PBE+U run on rutile-type MnF₂ finished: computed smallest valence-to-conduction band gap at the same k-point = 3.612 eV; vs expt.: band gap = 9.0 eV (rutile)
DFT (PBE) run on GaBSb₂ (space group P4̄m2) finished: D_calc = 5.660 g/cm^3, mean nearest-neighbour distance = 2.437 angstrom, lattice constant a = 4.027 angstrom, lattice constant c = 5.861 angstrom, average distance from the B site to its 4 nearest neighbors = 2.378 angstrom
DFT (PBEsol) run on Al₂GaSb₃ (space group P3m1), under an applied pressure of 1 GPa finished: lattice constant a = 4.324 angstrom, lattice constant c = 10.58 angstrom, D_calc = 4.737 g/cm^3, mean nearest-neighbour distance = 2.643 angstrom, shortest Al–neighbor distance in the first coordination shell = 2.648 angstrom, longest Al–neighbour distance in the first coordination sphere = 2.657 angstrom
r2SCAN+D3(BJ) run on ReW₃S₄Te₄ (space group Pm) finished: average distance from the Re site to its 8 nearest neighbors = 2.616 angstrom
vdW-DF2 run on In7AlP3Sb5 (space group P3m1), +2.4% biaxial strain in the (0001) plane finished: volume = 36.6 Å3/atom
DFT (PBE) run on Al₃Ti₂C₄ (space group P6₃/mmc), (112̄0)-plane biaxial strain: +0.5% finished: volume = 11.0 Å3/atom
r2SCAN meta-GGA run on ordered Ta₀.₇₅Nb₀.₂₅C (space group C2/m), +1.6% axial strain in the [010] direction finished: longest Ta–neighbour distance in the first coordination sphere = 2.246 angstrom, mean strain normal to the load axis = -0.371 %
GFN1-xTB (tight binding) run on ε-Ti₂N, (001) in-plane biaxial strain of -2.4%, no out-of-plane cell relaxation finished: strain energy per atom = 18.23 meV/atom, direction-averaged in-plane stress σ_ip (positive for tension) = -10.83 GPa
HSE06@PBE run on CdSeO₄ (space group Cmcm) finished: computed smallest valence-to-conduction band gap at the same k-point = 3.756 eV
MACE-MPA-0+D3(BJ) (machine-learned potential) run on ordered CdSn₀.₅Si₀.₅O₃ (space group R3) finished: K_0 = 147 GPa
DFT (PBEsol) run on Fe₂SbTe (space group P6̄m2) (remark: without LO-TO splitting) finished: highest-frequency Γ mode without LO–TO splitting = 237 cm^-1
DFT-LDA run on Bi2SbGaTe6 (space group Cm), +0.5% biaxial strain in the (100) plane (remark: doubtful) finished: density of states N(E) averaged over approximately E_F ± 0.2 eV = 0.134 states/eV per atom
DFT-LDA run on Co₂CaO₄ (space group Cmcm), (001)-plane biaxial strain: -2.25% finished: direction-averaged in-plane stress σ_ip (positive for tension) = -8.559 GPa
DFT-LDA run on FeSi-type MnSi finished: net magnetic moment μ = 0.50 Bohr magnetons per atom; vs expt.: saturation moment per atom = 0.2 μB (cubic B20, single crystal, SQUID magnetometry)
DFT (PBEsol) run on Pb₃Ga (space group Fm3̄m) finished: density of states N(E) averaged over approximately E_F ± 0.2 eV = 0.634 states/eV per atom
non-SCC DFTB (tight binding) run on SiO2 (space group I-4m2) finished: volume = 19.9 Å3/atom; vs expt.: SiO2 (P3221): volume = 12.55 Å³/atom (diffraction)